Compound & Symmetry & Case & Theory & Remark & Result & experiment \\
\hline
hexagonal CSe$_2$ & P6$_3$/mmc, #194 & - & r2SCAN+rVV10 & - & formation enthalpy 1.66 eV atom⁻¹ & - \\
orthorhombic TaNb$_2$VN$_4$ & Pmm2, #25 & - & PBEsol & without LO-TO splitting & maximum zone-center phonon frequency (no LO-TO splitting) 660 cm⁻¹ & - \\
rhombohedral Lu$_2$C & R-3m, #166 & - & r2SCAN & - & θ$_D$ from elastic constants 257.9 K & - \\
orthorhombic AgAl & Cmmm, #65 & - & PBEsol & doubtful & electronic density of states near the Fermi level (within about 0.2 eV) 0.343 states/eV per atom & - \\
tetragonal Ca$_2$Ir$_4$ZnSi$_3$ & P-4m2, #115 & - & N12-SX & - & electronic density of states near the Fermi level (within about 0.2 eV) 0.232 states/eV per atom & - \\
trigonal VHf$_3$S$_4$Te$_4$ & P3m1, #156 & [11-20], [0001] shear strain component = +1.2% & r2SCAN+rVV10 & - & shear stress component 0.075 GPa & - \\
Ta5Co & P4/mmm & - & PBEsol+SOC & - & calculated VBM–CBM gap 0.00 eV & - \\
tetragonal CsHI$_2$ & I4/mcm, #140 & - & HSE06 & - & calculated minimum direct energy gap 4.856 eV; hole effective mass (harmonic mean over directions) 0.990 m_0 & - \\
orthorhombic Hf$_4$TiTa & Amm2, #38 & - & r2SCAN & - & volume per atom 20.8 Å³/atom & - \\
orthorhombic YNiAl$_3$ & Pnma, #62 & -0.75% uniaxial strain parallel to [010] & r2SCAN & - & lattice parameter along the a axis 8.124 Å; lattice parameter b 3.996 Å; c 10.63 Å; D$_{calc}$ 4.400 g/cm3; mean nearest-neighbour distance 2.523 Å; smallest first-neighbour distance of yttrium 3.015 Å & YNiAl3 (Pnma): a = 8.153 Å (polycrystal, X-ray powder diffraction, on the paper's own axes) \\
WMoN2 & P-6m2 & on the lattice of NbMoN2 & PBEsol+DMFT & - & calculated VBM–CBM gap 0.00 eV & - \\
monoclinic Al$_2$SnGeO$_7$ & Cm, #8 & - & r2SCAN & - & volume per atom 11.5 Å³/atom & - \\
Ti4CrN4 & I4/m & - & PET-OMat-S (machine-learned potential) & without LO-TO splitting & maximum zone-center phonon frequency (no LO-TO splitting) 653 cm⁻¹ & - \\
monoclinic MoIrAu & P2$_1$/m, #11 & in the MoIrNi lattice & WC & - & electronic density of states near the Fermi level (within about 0.2 eV) 0.564 states/eV per atom & - \\
triclinic C$_{14}$H$_{12}$CoN$_2$O$_{10}$ & P-1, #2 & 4 GPa & LDA & - & net magnetization 0.05 μB/atom & - \\
Cr2MoCu12 & I4/m & - & PET-OMat-S (machine-learned potential) & - & c$_{44}$ 84.46 GPa; VRH Poisson's ratio 0.342; polycrystalline P-wave velocity 4.790 km s⁻¹; polycrystalline transverse sound velocity 2.347 km s⁻¹; θ$_D$ from elastic constants 338.1 K & - \\
rhombohedral C$_4$F$_6$ & R-3m, #166 & 6 GPa & PET-MAD-S 1.6+D3(BJ) (machine-learned potential) & - & volume per atom 10.3 Å³/atom & - \\
Ni3Pt4Cu & P4/mmm & - & r2SCAN & - & D$_{calc}$ 16.02 g/cm3; mean nearest-neighbour distance 2.615 Å; lattice parameter along the a axis 2.724 Å; c 14.26 Å; mean bond length between the Ni site and its 12 nearest neighbours 2.650 Å & - \\
rhombohedral Cr$_3$Mo$_3$Si$_2$ & R-3, #148 & +2% uniaxial strain parallel to [1-100] & CHGNet 0.3.0 (machine-learned potential) & - & volume per atom 13.5 Å³/atom & - \\
orthorhombic Hf$_2$ZrGeO$_8$ & Cmmm, #65 & - & evGW0@PBEsol & - & calculated minimum direct energy gap 4.400 eV & - \\
cubic Rb$_2$LiRhF$_6$ & Fm-3m, #225 & - & PBEsol & - & median ħω of optical transitions 11.84 eV & - \\
tetragonal Tl$_2$MnSiS$_4$ & I-42m, #121 & - & r2SCAN+rVV10 & - & volume per atom 23.3 Å³/atom & - \\
AlGa2N2P & Imm2 & - & SevenNet-l3i5 (machine-learned potential) & - & θ$_D$ from elastic constants 454.7 K & - \\
Tl2LiMnH6 & P-3m1 & at 6 GPa & PBEsol+DMFT & - & calculated VBM–CBM gap 0.00 eV & - \\